DFT results

As measured, TaS2 (P63/mmc) has a work function of 5.6 eV.
Task: estimate the PBE result for a sheet of 2H-TaS2 (P63/mmc) (5 layers).
Answer: work function 5.97 eV

Q: What does PBEsol give for the (001) surface of LiNiO2 (I41/amd) (6.3 Å film)?
A: The work function is 5.08 eV.

Q: What does PBE give for a (010) slab of orthorhombic FeNiB2 (Pmc21, No. 26) (11.7 Å thick) (remark: doubtful)?
A: The work function is 5.13 eV.

Measurements on ZrN (Fm-3m) find a work function of 3.9 eV.
Q: What does PBEsol give for a (001) slab of cubic zirconium nitride (11.4 Å thick)?
A: The work function is 2.35 eV.

Q: What does LDA give for a nanosheet of rhombohedral ferrous chloride (R-3m, No. 166) (4 layers thick)?
A: The work function is 5.64 eV.

Q: What does PBE give for a (101) slab of tetragonal Na2Zn (I4/mcm, No. 140) (11.2 Å thick)?
A: The work function is 2.73 eV.

Task: estimate the LDA result for a nanosheet of monoclinic TiSnS2Se2 (P2/m, No. 10) (1L).
Answer: work function 5.97 eV

Q: What does r2SCAN give for a (010) slab of orthorhombic TiNb2N3 (Cmcm, No. 63) (7.6 Å thick)?
A: The work function is 3.82 eV.

Q: What does PBEsol give for a (100) slab of Pt2Mo-type VNi2 (Immm, No. 71) (6.2 Å thick)?
A: The work function is 4.50 eV.

Task: estimate the LDA result for a (001) slab of B20 cobalt monogermanide (P213, No. 198) (4.6 Å thick).
Answer: work function 4.58 eV

Q: What does PBE give for a (001) slab of marcasite lithium superoxide (Pnnm, No. 58) (6.6 Å thick)?
A: The work function is 4.85 eV.

Task: estimate the PBE result for a (110) slab of Heusler VMn2Al (Fm-3m, No. 225) (6.1 Å thick) (remark: doubtful).
Answer: work function 4.85 eV

Q: What does PBEsol give for a (110) slab of orthorhombic AuIn4 (Ccce, No. 68) (5.6 Å thick)?
A: The work function is 4.16 eV.

Q: What does LDA give for a (100) slab of tetragonal Co2ZrSi2 (I4/mmm, No. 139) (3.7 Å thick)?
A: The work function is 4.86 eV.

As measured, the (001) surface of TiC (Fm-3m) has a work function of 3.8 eV ((001) face, experiment quoted from Oshima et al.).
Q: What does SCAN give for a (001) slab of cubic titanium carbide (12.9 Å thick)?
A: The work function is 4.58 eV.

Task: estimate the PW91 result for a (001) slab of B20 RhSn (7.6 Å thick).
Answer: work function 4.54 eV

Task: estimate the PW91 result for a (110) slab of cubic RuCuAl (F-43m, No. 216) (6.0 Å thick).
Answer: work function 4.48 eV

Q: What does PBEsol give for a (100) slab of titanium monosilicide (slab thickness of about 10 Å)?
A: The work function is 3.02 eV.

Q: What does PBEsol give for a neutral vacant Bi site (Va_Bi) in a sheet of BiSbTe3 (calculated in a cell of 20 atoms) (remark: doubtful: the cell, or its vacuum, may be too small for this result)?
A: The work function is 4.61 eV.

Task: estimate the r2SCAN result for a (001) slab of molybdenum digermanide (about 12 Å thick, with arsenic in place of the outermost germanium).
Answer: work function 4.82 eV

Q: What does PBEsol give for a (010) slab of orthorhombic NbW (Cmmm, No. 65) (9.0 Å thick)?
A: The work function is 4.70 eV.

Task: estimate the PBEsol result for a (100) slab of orthorhombic PtNiSi2 (Pmn21, No. 31) (5.2 Å thick).
Answer: work function 4.77 eV

In experiments on MoSi2 (I4/mmm), the work function is 4.73 eV.
Q: What does r2SCAN give for a (0001) slab of C40 molybdenum disilicide (8.8 Å thick)?
A: The work function is 4.08 eV.

Q: What does BLYP give for the (010) surface of Ta2NbCN2 (Amm2) (18.2 Å film)?
A: The work function is 3.83 eV.